Compound	Symmetry	Case	experiment	Functional	Mean atomic volume [Å3/atom]
HfC	P3m1, trigonal	-	-	rev-vdW-DF2	14.2
Pb<sub>2</sub>BaC<sub>2</sub>O<sub>6</sub>F<sub>2</sub>	R-3m, rhombohedral	-	volume 14.03 Å³/atom (293 K, diffraction)	rev-vdW-DF2	13.9
Hf2TiWO8	Pmmm	+2.4% uniaxial strain along [100]	-	PBEsol	11.7
ordered MgSe<sub>0.25</sub>Te<sub>0.75</sub>	Cm, monoclinic	+3% equibiaxial strain in (001)	-	PBEsol	32.3
PbSnZr2O6	P4/mmm	-	-	PBEsol	14.1
δ-TiH2	Fm-3m	-	volume 7.42 Å³/atom (diffraction)	PBE	7.2
Cu<sub>2</sub>Mn<sub>6</sub>CO	P4/mmm, tetragonal	-	-	MACE-MPA-0 (machine-learned potential)	13.6
ordered Zr<sub>0.5</sub>Hf<sub>0.5</sub>Si<sub>2</sub>	P2/c, monoclinic	-	-	SevenNet-0 (machine-learned potential)	16.4
Al<sub>2</sub>CoFe	Fm-3m, cubic	-	-	PBE	11.7
Sn<sub>2</sub>NiPdCu<sub>4</sub>	Pmm2, orthorhombic	-	-	MACE-MPA-0 (machine-learned potential)	14.4
Nb<sub>5</sub>SiC<sub>6</sub>	P31m, trigonal	-	-	LDA	12.3
NiSrLiF<sub>6</sub>	P-31c, trigonal	-	-	PBE+U	13.7
NiCo<sub>2</sub>PdO<sub>4</sub>	P2/m, monoclinic	-1.5% equibiaxial strain in (100)	-	CHGNet 0.3.0 (machine-learned potential)	10.4
NiHf<sub>4</sub>P	P4/mcc, tetragonal	-	-	PBE	17.9
YN	P6<sub>3</sub>/mmc, hexagonal	-	YN (Fm-3m): volume 14.50 Å³/atom (diffraction)	PBEsol	16.8
hcp Hf	P63/mmc	at 3 GPa	Hf (P63/mmc) at ambient pressure: volume 22.35 Å³/atom (diffraction)	PBE	22.0
Ti4AlN3	P63/mmc	+2.4% uniaxial strain along [11-20]	unstrained Ti4AlN3 (P63/mmc): volume 11.33 Å³/atom (diffraction)	PET-MAD-S 1.6 (machine-learned potential)	11.4
cubic GeTe	-	-	volume 26.81 Å³/atom (diffraction)	LDA	24.9
antifluorite Mg2Sn	Fm-3m	at 1 GPa	Mg2Sn (Fm-3m) at ambient pressure: volume 25.73 Å³/atom (diffraction)	PBE	25.7
silver nickel chromium fluoride (AgNiCrF6)	#15	-	-	PBE+U	15.4
alpha-AlNaO<sub>2</sub>	-	[1-100] axis strained uniaxially by +1%	-	PET-OMat-S (machine-learned potential)	9.8
In<sub>4</sub>SbN<sub>3</sub>	P-43m, cubic	-	-	r2SCAN+D3(BJ)-ATM	19.4
CuCo	P-3m1, trigonal	-	-	MACE-MPA-0 (machine-learned potential)	11.5
NbCrO<sub>4</sub>	Cmmm, orthorhombic	ferromagnetic (001) sheets with alternating magnetization	-	PBE	11.0